## A15 AuNb₃, (111) plane strained biaxially by +3%, remaining dimensions unchanged
DFT (LDA) results
average DOS within approximately ±0.2 eV of the Fermi level: 1.471 states/eV per atom
ΔE vs. the undeformed cell: 40.29 meV/atom
direction-averaged in-plane stress σ_ip (positive for tension): 11.73 GPa

## Ta3ZrW2 (P4/mmm), +1% uniaxial strain along [001]
DFT (LDA) results
average DOS within approximately ±0.2 eV of the Fermi level: 0.938 states/eV per atom
ΔE vs. the undeformed cell: 0.954 meV/atom
longitudinal stress in uniaxial tension (+) or compression (−): 2.081 GPa

## Pt₂NiRu (Fm3̄m, #225), in the RuNiAl₂ lattice
DFT (PBEsol) results
average DOS within approximately ±0.2 eV of the Fermi level: 1.235 states/eV per atom
average Fermi velocity: 2.897 10⁵ m/s
spin polarisation near the Fermi level: -15.01 %
C11: 277.3 GPa
C12: 520.5 GPa
C44: 194.2 GPa

## NbO-type WN, +2% equibiaxial strain in (001)
OFR2 results
average DOS within approximately ±0.2 eV of the Fermi level: 0.297 states/eV per atom
ΔE vs. the undeformed cell: 24.03 meV/atom
direction-averaged in-plane stress σ_ip (positive for tension): 16.36 GPa

## Ni₃Fe₃Sb₂As (P6̄, #174)
MS0 results
remark: not the ground state
average DOS within approximately ±0.2 eV of the Fermi level: 0.463 states/eV per atom
spin polarisation near the Fermi level: 9.42 %
max. atomic spin moment m_s: 2.607 Bohr magnetons

## MnSi (Pm3̄m, #221)
DFT (r2SCAN) results
average DOS within approximately ±0.2 eV of the Fermi level: 0.905 states/eV per atom
average Fermi velocity: 4.209 10⁵ m/s
isotropic shear modulus μ (Hill approximation): 129.2 GPa
modulus of elasticity (Hill average): 332.0 GPa
C11: 392.8 GPa
C12: 189.7 GPa

## VTiZr₂N₄ (I4/mmm, #139), in the Zr₂TiNbN₄ lattice
DFT (r2SCAN) results
remark: doubtful
average DOS within approximately ±0.2 eV of the Fermi level: 0.256 states/eV per atom
spin polarisation near the Fermi level: -21.48 %
max. atomic spin moment m_s: 2.100 Bohr magnetons

## ZrVCN (R3m, #160)
rSCAN results
average DOS within approximately ±0.2 eV of the Fermi level: 0.437 states/eV per atom
average Fermi velocity: 4.088 10⁵ m/s

## WO₂ (Fm3̄m, #225), +0.5% equibiaxial strain in (001)
DFT (LDA) results
average DOS within approximately ±0.2 eV of the Fermi level: 1.341 states/eV per atom
average Fermi velocity: 2.153 10⁵ m/s
ΔE vs. the undeformed cell: 0.086 meV/atom
direction-averaged in-plane stress σ_ip (positive for tension): 0.506 GPa

## Hf₆CNO (P312, #149), -3% [11̄00] uniaxial strain
r²SCAN+SOC results
average DOS within approximately ±0.2 eV of the Fermi level: 0.612 states/eV per atom

## Mo
LAK results
average DOS within approximately ±0.2 eV of the Fermi level: 0.541 states/eV per atom
average Fermi velocity: 8.155 10⁵ m/s
direction-averaged ω_p: 8.080 eV
direction-averaged resistivity scaling figure of merit (ρ_0λ): 6.916 10⁻¹⁶ Ω m²
expt.: plasma energy = 7.46 eV (Drude fit by eye to infrared optical constants); Mo (Im-3m): product of resistivity and mean free path = 6.2 10⁻¹⁶ Ω m² (film, 295 K, by Fuchs' model, Fuchs-Sondheimer fit of resistivity against thickness)

## Mo₂Ti₂C₃ (C2/m, #12)
SG4 results
average DOS within approximately ±0.2 eV of the Fermi level: 0.365 states/eV per atom